Computed values

[DFT-LDA] rhombohedral LiAgTaNbO₆ (R3, rhombohedral): mean atomic volume = 11.1 Å3/atom
[DFT (PBEsol)] trigonal ordered Sn₀.₅Si₀.₁₂₅Ge₀.₃₇₅ (P3m1, trigonal): mean atomic volume = 28.1 Å3/atom
[GFN1-xTB (tight binding)] trigonal Al₃PAs₂ (P3m1, trigonal), under an applied pressure of 3 GPa: mean atomic volume = 20.7 Å3/atom
[r2SCAN meta-GGA] trigonal HfMoTiN₃ (P3̄m1, trigonal): mean atomic volume = 10.4 Å3/atom
[HSE06 hybrid DFT] monoclinic ordered CaSn₀.₅Ge₀.₅Se₂ (P2/m, monoclinic), biaxially strained by -0.75% in the (001) plane: mean atomic volume = 25.7 Å3/atom
[SevenNet-0 (machine-learned potential)] TaPd3 (R-3m): mean atomic volume = 15.6 Å3/atom; vs observed: TaPd3 (I4/mmm): volume = 15.01 Å³/atom (diffraction)
[DFT (PBEsol)] Nb6RuAu (Pm-3): mean atomic volume = 17.0 Å3/atom
[r2SCAN meta-GGA] cubic LiCu₃ (Pm3̄m, cubic): mean atomic volume = 11.5 Å3/atom